{"compound": "CuMnVO4", "space_group": "Cmcm, No. 63", "method": "r2SCAN+U", "volume [Å³/atom]": 11.6, "measured": "volume 11.67 Å³/atom (293 K, diffraction)"}
{"compound": "K2HgSnSe4", "space_group": "I-42m", "method": "r2SCAN's bands fitted to HSE06's (with spin-orbit coupling)", "band gap of the bands used, in HSE06 with spin-orbit coupling [eV]": 2.30}
{"compound": "MgHgTe2", "space_group": "I-42d", "method": "HSE", "calculated least direct gap [eV]": 1.55, "density [g/cm³]": 5.75, "energy above competing phases [meV/atom]": 10}
{"compound": "CuZn2GaS4", "space_group": "I-42m", "method": "r2SCANh", "calculated least direct gap [eV]": 2.51, "calculated band gap with spin-orbit coupling [eV]": 2.50, "density [g/cm³]": 4.27, "energy above competing phases [meV/atom]": 2}
{"compound": "MgZnTe2", "space_group": "P-4m2, No. 115", "system": "temperature: 300, mass of: Zn, mass: 9.0", "method": "Boltzmann equation in r2SCAN+rVV10, with Zn's mass set to 9", "share of the lattice thermal conductivity that is tunnelling between modes at 300 K by the Boltzmann equation in r2SCAN, with one element's mass changed [%]": 0.34, "share of the heat-carrying phonons' scattering that is by four-phonon collisions at 300 K by the Boltzmann equation in r2SCAN, with one element's mass changed [%]": 16.7, "free path beyond which half of the heat is carried at 300 K by the Boltzmann equation in r2SCAN, with one element's mass changed [nm]": 139.9, "lattice thermal conductivity along a at 300 K by the Boltzmann equation in r2SCAN, with one element's mass changed [W/(m K)]": 15.30, "lattice thermal conductivity along b at 300 K by the Boltzmann equation in r2SCAN, with one element's mass changed [W/(m K)]": 15.30, "lattice thermal conductivity along c at 300 K by the Boltzmann equation in r2SCAN, with one element's mass changed [W/(m K)]": 14.11}
{"compound": "MgAl2O4 spinel", "method": "AMSET (on r2SCAN's bands)", "mobility of electrons in the photodiode [cm²/(V s)]": 312.3, "mobility of holes in the photodiode [cm²/(V s)]": 11.1}
{"compound": "CuAu-I GaAlAs2", "method": "r2SCAN+rVV10", "formation energy [eV/atom]": -0.52}
{"compound": "(0001)-oriented Ni2Ga surface", "space_group": "P6_3/mmc, No. 194", "system": "without spin polarization", "method": "r²SCAN", "surface energy [J/m2]": 1.82}
{"compound": "(111)-oriented ZrSi2O6 surface", "space_group": "C2/c, No. 15", "method": "r²SCAN", "surface energy [J/m2]": 1.24}
{"compound": "Mg2Sn2AsP3", "space_group": "C2, No. 5", "system": "gap: own, wavelength: 1550, thickness: 500", "method": "r2SCAN with independent particles and r2SCANh's gap, where absorption reaches 1 per μm", "photon energy at which absorption reaches 1 per μm [eV]": 2.17}
{"compound": "AcPt2Zn4", "space_group": "P4_2/mnm, No. 136", "method": "r²SCAN", "volume [Å³/atom]": 18.2}
{"compound": "Sr2Mg(BO3)2", "space_group": "C2/m, No. 12", "method": "r2SCAN+rVV10", "formation energy [eV/atom]": -3.11}
{"compound": "(221)-oriented Zr3Al2O surface", "space_group": "P4_132, No. 213", "method": "r²SCAN", "surface energy [J/m2]": 1.81}
{"compound": "MgZn2Te3", "space_group": "Cc, No. 9", "method": "r2SCAN+rVV10", "largest acousto-optic figure of merit for longitudinal sound [10⁻¹⁵ s³/kg]": 4.68, "largest Brillouin figure n⁷p²/ρv [10⁻⁹ m² s/kg]": 31.1, "change of the mean refractive index with pressure [10⁻³ per GPa]": -1.01, "largest stress-optic coefficient [per TPa]": 31.7}
{"compound": "Na3Nb4O12", "space_group": "P1, No. 1", "method": "r²SCAN", "remark": "without LO-TO splitting", "highest zone-center phonon [cm-1]": 946}
{"compound": "NdAsO4", "space_group": "I41/a", "method": "r²SCAN", "lattice thermal conductivity in its best direction at 300 K by the Boltzmann equation in r2SCAN [W/(m K)]": 9.41}
{"compound": "PdP3", "space_group": "Im-3, No. 204", "method": "phonons alone in r2SCAN, at 300 K", "mean free path of electrons at 300 K in r2SCAN [nm]": 3.3}
{"compound": "Al2S3", "space_group": "R-3c, No. 167", "method": "HSE", "magnetic moment [μB/atom]": 0.00}
{"compound": "zavaritskite (BiOF)", "space_group": "P4/nmm, No. 129", "system": "gap: HSE06, wavelength: 589, thickness: 500", "method": "r2SCAN with spin-orbit coupling, by independent particles and with the shift to HSE06's gap, at long wavelengths", "long-wave refractive index by independent particles with spin-orbit coupling": 2.18, "long-wave birefringence by independent particles with spin-orbit coupling": 0.119}
{"compound": "In2Te", "space_group": "R-3m, No. 166", "method": "r2SCAN+rVV10", "formation energy [eV/atom]": -0.24, "measured": "In2Te (orthorhombic, Pnnm): formation enthalpy -0.276 eV/atom (298 K)"}
{"compound": "A15 Mo3Sn", "space_group": "Pm-3n", "method": "r²SCAN", "ratio of the second-greatest to the greatest of the three principal plasma energies": 1, "share of sunlight that a flat surface absorbs [%]": 39, "transmittance of daylight through a film 200 nm thick [%]": 0.00, "plasmonic quality −ε1/ε2 at 555 nm": 0.00, "reflectance at 555 nm [%]": 62, "contrast of the reflectance between polarisations at 555 nm [points]": 0}
{"compound": "Zn2PI", "space_group": "Pna2_1, No. 33", "method": "HSE", "calculated least direct gap [eV]": 2.90}
{"compound": "KSn", "space_group": "I4_1/acd, No. 142", "system": "temperature: 600, carriers: holes, doping: 19", "method": "r²SCAN", "mobility of holes at 600 K by AMSET along the second-best axis [cm²/(V s)]": 6, "share of polar phonons in the pure crystal's scattering of holes at 600 K [%]": 98, "rate at which polar phonons scatter holes in the pure crystal at 600 K [per ps]": 219.9, "mobility with 10¹⁹ holes per cm³ at 600 K by AMSET [cm²/(V s)]": 5, "conductivity with 10¹⁹ holes per cm³ at 600 K by AMSET [S/cm]": 9, "peak power factor with holes at 600 K by AMSET along the best axis [μW/(cm K²)]": 3.9}
{"compound": "MgHgS2", "space_group": "P-4m2, No. 115", "system": "temperature: 300", "method": "GGA-PBEsol", "lattice thermal conductivity in its best direction at 300 K by the Boltzmann equation in PBEsol [W/(m K)]": 3.12, "mean lattice thermal conductivity with one isotope of each element at 300 K by the Boltzmann equation in PBEsol [W/(m K)]": 2.64, "share of the heat-carrying phonons' scattering that is by four-phonon collisions at 300 K by the Boltzmann equation in PBEsol [%]": 33.5, "free path beyond which half of the heat is carried at 300 K by the Boltzmann equation in PBEsol [nm]": 9.6, "lattice thermal conductivity along a at 300 K by the Boltzmann equation in PBEsol [W/(m K)]": 3.12, "lattice thermal conductivity along b at 300 K by the Boltzmann equation in PBEsol [W/(m K)]": 3.12}
{"compound": "Zn2TeO5", "space_group": "C2/c, No. 15", "method": "r²SCAN", "Debye mean of the sound speeds [km/s]": 2.98, "highest sound speed in any direction [km/s]": 6.80, "lowest sound speed in any direction [km/s]": 1.84, "acoustic impedance of a polycrystal [MRayl]": 36.6, "least lattice thermal conductivity at 300 K by Cahill's model [W/(m K)]": 1.07}
{"compound": "ZrNiSi", "space_group": "Pnma, No. 62", "method": "r²SCAN", "spin polarisation of the current, negative for the minority spin [%]": 0.00, "lowest plasma frequency of any direction [eV]": 1.03, "highest plasma frequency of any direction [eV]": 1.31, "resistivity times mean free path [10⁻¹⁶ Ω m²]": 93.8, "resistivity times mean free path, along the best axis [10⁻¹⁶ Ω m²]": 76.4, "resistivity times mean free path, along the worst axis [10⁻¹⁶ Ω m²]": 126.5}
{"compound": "SmCo2Ge2", "space_group": "I4/mmm", "method": "GGA-PBEsol", "resistivity at 300 K of a square wire 8 nm wide [μΩ cm]": 19.2}
{"compound": "Magnéli phase Ti4O7", "method": "r²SCAN", "calculated band gap [eV]": 0.00, "measured": "Ti4O7 (phase not stated): optical gap 0.25 eV (low-temperature phase, approximate, optical absorption onset)"}
{"compound": "RbKTe", "space_group": "P4/nmm", "method": "derived from AMSET without the carriers' screening of phonons (r2SCAN's bands fitted to HSE06's, with spin-orbit coupling), and from the phonons' Boltzmann equation (r2SCAN+rVV10)", "peak figure of merit with holes at 600 K for the lattice scaled from 300 K": 0.142}
{"compound": "BeGeP2", "space_group": "I-42d, No. 122", "method": "DD-RSH-CAM with spin-orbit coupling", "calculated band gap [eV]": 1.65}
{"compound": "MgBeSi2P4", "space_group": "I-4, No. 82", "method": "Boltzmann equation in r2SCAN", "share of the lattice thermal conductivity that is tunnelling between modes at 300 K by the Boltzmann equation in r2SCAN [%]": 0.25, "ratio of the best direction's lattice thermal conductivity to the worst's at 300 K by the Boltzmann equation in r2SCAN": 1.04, "lattice thermal conductivity in its worst direction at 300 K by the Boltzmann equation in r2SCAN [W/(m K)]": 35.92, "mean width of the phonons, as a share of their frequency, at 300 K by the Boltzmann equation in r2SCAN [%]": 0.41, "mean lattice thermal conductivity at 300 K by the Boltzmann equation in r2SCAN [W/(m K)]": 36.36}
{"compound": "(015)-oriented TaMn2B4 surface", "space_group": "Immm, No. 71", "method": "r²SCAN", "surface energy [J/m2]": 2.70}